Benchmark for In2Sb2C4N2H16S7 (C2/c)

Volume: calculated: r2SCAN+rVV10 14.21 Å³/atom | measured: 14.63 Å³/atom (296 K, diffraction)